indium gallium aluminum nitride (InGa₃Al₂N₆) (space group P4̄m2, no. 115), -2.25% biaxial (110) strain at constant perpendicular cell length by LDA → computed bandgap energy 1.74 eV
cadmium beryllium nitride (CdBe₂N₂) (space group P3̄m1, no. 164) by PET-MAD-S 1.6 (machine-learned potential) → Hill shear modulus 81.72 GPa, E_VRH 213.5 GPa, elastic tensor component C11 324.6 GPa, elastic tensor component C12 84.65 GPa, elastic tensor component C13 123.1 GPa, elastic tensor component C33 345.8 GPa
SnSi₃C₂Ge₂ (space group Cm, no. 8), (001) biaxial strain, ε = +1% by GFN1-xTB (tight binding) → V/N 17.1 Å³ per atom
chromium aluminum boride (CrAlB₃) (space group Cm, no. 8) by r²SCAN (remark: doubtful) → DOS within ~0.2 eV of EF 0.144 states/eV per atom
In₃GaSe₃S (space group P3m1, no. 156) by PET-MAD-S 1.6+D3(BJ) (machine-learned potential) → V/N 27.3 Å³ per atom
GaB₃N₂As₂ (space group Pmm2, no. 25), with the lattice vectors of GaB₃N₂P₂ by WC → computed bandgap energy 0.19 eV
SnGeSi₁₀ (space group Cm, no. 8), (001) biaxial strain, ε = +2.4% by GGA-PBE → computed direct band gap 0.360 eV
ordered In₀.₅Ga₀.₅N (space group Cm, no. 8), -0.5% [001] uniaxial strain by SevenNet-l3i5 (machine-learned potential) → E_strained − E_unstrained 0.179 meV/atom, σ (uniaxial, tension positive) -0.825 GPa
β-bismuth(I) iodide by HSE06@PBE → computed direct band gap 1.138 eV [experimental value: band gap = 0.14 eV (ARPES on cleaved)]
cadmium diiodide, sheet, in-plane strain: +0.75%, biaxial by HSE06 → computed bandgap energy 3.54 eV
yttrium cobalt silver boride (YCoAgB₂) (space group I4̄m2, no. 119) by GGA-PBEsol → V/N 12.3 Å³ per atom
NiAs-type platinum monobismuthide by rev-vdW-DF2 → computed bandgap energy 0.00 eV [experimental value: band gap = 0 eV (B8_1, a metal, no gap)]
ordered W₀.₅Mo₀.₅O₃ (space group P4cc, no. 103), -1.5% biaxial (100) strain at constant perpendicular cell length by CHGNet 0.3.0 (machine-learned potential) (remark: doubtful) → E_strained − E_unstrained 5.720 meV/atom, half-trace of the in-plane stress tensor (compression negative) -3.520 GPa
Mo2GeSi3 (space group Amm2), +1.6% uniaxial strain along [100], other dimensions held by GGA-PBE → computed bandgap energy 0.00 eV
niobium rhenium sulfide (NbReS₄) (space group P6̄m2, no. 187) by rev-vdW-DF2 → formation enthalpy -0.83 eV atom⁻¹
intermetallic Au₃NiSn₄ (space group P3̄m1, no. 164) by GGA-PBE (remark: doubtful: it includes the strain energy of another functional's geometry) → formation enthalpy -0.19 eV atom⁻¹
ordered Sc₀.₅Al₀.₅N (space group P3m1, no. 156), -1.2% [112̄0] uniaxial strain by GGA-PBEsol (remark: doubtful) → hole effective mass (harmonic mean over directions) 4.791 m₀
barium titanium molybdenum oxide (Ba₂TiMoO₆) (space group P4/mmm, no. 123), (001) biaxial strain, ε = -1.5% by GGA-PBE → V/N 13.0 Å³ per atom
SiPH₆F, sheet by r²SCAN → thickness between the outermost atoms 3.129 Å, unit-cell parameter a 5.185 Å, mean bond length between the Si site and its 3 nearest neighbours 1.479 Å
indium gallium aluminum nitride (InGaAl₂N₄) (space group P4̄2m, no. 111), -0.8% [001] uniaxial strain by HSE06@PBE → computed direct band gap 3.145 eV
PbHg₃Se₂Te₂ (space group Pm, no. 6) by LDA (remark: doubtful: the gap is so narrow that the bands may be crossed or inverted) → computed bandgap energy 0.13 eV
ordered ZnSe₀.₅Te₀.₅ (space group R3m, no. 160) by GGA-PBE → computed direct band gap 0.568 eV [experimental value: ZnSe0.5Te0.5 (alloy, F-43m): band gap = 2.12 eV]
ordered Hf₀.₅Zr₀.₅O₂ (space group I4₁/a, no. 88) by GGA-PBEsol → relative energy E_rel (reference: C2/m structure) -10.14 meV/atom
Zr₂O₃Te (space group Pmm2, no. 25) by GGA-PBE → formation enthalpy -2.55 eV atom⁻¹